DFT results

Compound & Symmetry & Case & Method & Remark & Result & experiment \\
\hline
SnHfGeSiO8 & Pm & - & DFT (PBEsol) & - & v$_{t}$ (polycrystal) 4.112 km/s; Debye temperature Θ$_{D}$ from the average sound velocity 624.6 K & - \\
LiCu$_{3}$I$_{4}$ & #215 & Te atom occupying an I lattice site, 1 in 16 & DFT (PBEsol) & - & length of lattice vector a 6.020 Å; average of the 4 shortest interatomic distances from the doping site 2.515 Å; change in average atomic volume -0.286 % & - \\
Ba$_{3}$Zr$_{2}$Nb$_{2}$O$_{12}$ & #166 & - & DFT-LDA & doubtful: it includes the strain energy of another functional's geometry & formation energy from the elements -3.56 eV/atom & - \\
Mg2CdZnO4 & Pm & Ga substituting for Zn, 1 in 4 & DFT (PBE) & - & calculated max. energy gap near E$_{F}$ 1.090 eV; calculated energy of the lowest unoccupied state relative to the highest occupied state 0.000 eV & - \\
SnSi$_{2}$C$_{3}$ & #156 & - & DFT (PBEsol) & - & length of lattice vector a 3.244 Å; lattice parameter c 7.996 Å & - \\
PdHf$_{2}$ & #225 & neutral O interstitial, 24-atom cell, Hf-rich & r²SCAN+D3(BJ) & - & formation enthalpy -3.48 eV & - \\
W$_{2}$MoSi$_{6}$ & #69 & neutral Si-on-W antisite defect, 27-atom cell, from the pure elements & DFT-LDA & doubtful: it includes the strain energy of another functional's geometry & formation enthalpy 4.48 eV & - \\
AlGaCl$_{6}$ & #5 & - & GW (G0W0 from PBE) & - & calculated E$_{g}$ 6.21 eV & - \\
WSSe & - & neutral S vacancy in a sheet, 36-atom cell, from the pure elements & DFT (PBE) & - & formation enthalpy 3.04 eV & - \\
GaP & - & (110) facet, 9.6 Å film & DFT (PBEsol) & - & electron affinity χ 4.47 eV & electron affinity 3.74 eV ((110) face, photoemission ionisation energy less the band gap) \\
MnP & - & (100) film, about 8 Å thick, with Te for the outermost P & LDA (VWN) & - & total magnetic moment per atom 1.14 μ_B/atom & - \\
InBSb2 & P-4m2 & - & DFT (PBE) & - & DOS near E$_{F}$ (about ±0.4 eV) 0.142 states/eV per atom & - \\